With LDA, we obtain for a 2D sheet of ITl (under an in-plane biaxial strain of +0.5%) a mean electron effective mass of 0.21 electron masses.
Calculations on monoclinic SSe2Sn4Te (#6) with rev-vdW-DF2 yield a formation energy of -0.44 eV per atom.
Calculations on monoclinic CuInO8W2 (#15) (-0.5% (001) biaxial strain) with GGA-PBEsol yield a lattice constant a of 9.497 Å, a lattice constant b of 11.58 Å, a lattice constant c of 4.998 Å, a density of 8.149 g/cm³, a mean distance to the nearest neighbour of 1.899 Å and a shortest distance from Cu to its first shell of neighbours of 2.043 Å. Measurements on CuInO8W2 (C2/c) find a = 9.658, b = 11.65, c = 4.986 Å (X-ray diffraction, on the paper's own axes).
With LAK, we obtain for Mg3Zn5O8 (Pm) (remark: doubtful) a hole mass (harmonic mean over directions) of 1.017 m_e.
Calculations on monoclinic C5Nb4Ti4 (#8) with GGA-PBEsol yield a formation energy of -0.72 eV per atom.
With PET-OMAD-S (machine-learned potential), we obtain for tetragonal Mo2Ti (#139) (remark: without LO-TO splitting) a highest zone-center phonon frequency of 275 cm⁻¹.
Calculations on tetragonal ClH (#107) with r²SCAN+D3(BJ) (remark: doubtful) yield a lattice constant a of 3.844 Å and a lattice constant c of 5.178 Å.
With PET-OMAD-S (machine-learned potential), we obtain for trigonal Hg3Mg2S8Zn3 (#156) a volume of 22.2 Å³ per atom.
Calculations on hexagonal BN2Sc (#187) with rVV10 yield a density of 2.360 g/cm³, a mean distance to the nearest neighbour of 1.842 Å, a lattice constant a of 3.190 Å, a lattice constant c of 6.690 Å and a mean distance from the Sc site to its 3 nearest neighbours of 1.842 Å.
Calculations on Fe3PtPd4Ni4 (Pmm2) (+2.25% shear strain between [100] and [010]) with GGA-PBE yield a calculated band gap of 0.00 eV.
With GGA-PBE, we obtain for 3C-CSi (#216) (uniaxial strain ε = +1.5% along [110]) (remark: doubtful: the result may have an error that comes from the set-up or the analysis) a mean electron effective mass of 0.30 electron masses. In experiments on unstrained CSi (zincblende, F-43m), the electron mass is 0.31 m_e.
Calculations on orthorhombic F2GeO4V2 (#62) with r²SCAN yield a volume of 11.3 Å³ per atom. Experiment gives F2GeO4V2 (Pnma) a volume of 11.33 Å³/atom (diffraction).